Within DD-PBE0, lanthanum indate in P6₃/mmc (-3% uniaxial strain along [11-20], other dimensions held) is found to have a theoretical lowest direct bandgap of 4.736 eV.

Within r²SCAN, MgZnO2 in I41/amd (at 2.5 GPa) is found to have a theoretical lowest direct bandgap of 4.003 eV. In experiments on MgZnO2 (alloy, P63mc), the band gap is 4.5 eV (film).

Within HSE06, AlSiSe in R3̄m (on the lattice of AlSiS) is found to have a theoretical lowest direct bandgap of 2.800 eV.

Within r2SCANh, SnGe₂N₄ in Imma is found to have a theoretical lowest direct bandgap of 1.898 eV.

ordered YGa₀.₅Al₀.₅N₂ in P3m1 was studied in HSE12s, where its theoretical lowest direct bandgap equals 2.987 eV.

Within HSE12+SOC, lutetium(III) sulfide in R3̄ is found to have a theoretical lowest direct bandgap of 4.028 eV.

Within WC, α-quartz silicon dioxide (at 4.5 GPa) is found to have a theoretical lowest direct bandgap of 6.446 eV. As measured, SiO2 (P42/mnm) at ambient pressure has an optical gap of 8.75 eV (single crystal, 290 K, optical absorption threshold).

Within GW (G0W0 from PBE), bismuth sulfide bromide in P2₁/m (+0.8% biaxial strain in the (100) plane) is found to have a theoretical lowest direct bandgap of 2.666 eV. As measured, BiSBr (Pnma) has a smallest direct gap of 1.97 eV (nanostructure, diffuse reflectance).

Within PBEsol, Al4PAs2Sb in R3m is found to have a theoretical lowest direct bandgap of 0.626 eV.

ordered Sn₀.₂₅Ge₀.₇₅S₂ in C2/m was studied in rVV10, where its theoretical lowest direct bandgap equals 0.522 eV.

ordered Cd₀.₈Hg₀.₂S₀.₂Te₀.₈ in R3m was studied in ωB97X (remark: doubtful: the k-mesh, or the interpolation on it, may be too coarse), where its theoretical lowest direct bandgap equals 6.495 eV.

Within SCAN, RbBaBi in P4/nmm is found to have a theoretical lowest direct bandgap of 0.858 eV.

Si₃O₄ in Pbam was studied in HSE06 (remark: doubtful), where its theoretical lowest direct bandgap equals 0.217 eV.

Within LC-ωPBE, full-Heusler TaFe2Al in Fm-3m is found to have a theoretical lowest direct bandgap of 6.549 eV.

ordered In₀.₂Ga₀.₈P in R3m (on the lattice of InGa4As5) was studied in HISS, where its theoretical lowest direct bandgap equals 1.660 eV.

alpha-boron (+1.5% uniaxial strain along [11-20]) was studied in PBEsol, where its theoretical lowest direct bandgap equals 1.785 eV. Experimentally, B (amorphous) has a smallest direct gap of 2.08 eV (298 K, onset of direct absorption, tentative assignment, 0.37 um film, optical absorption).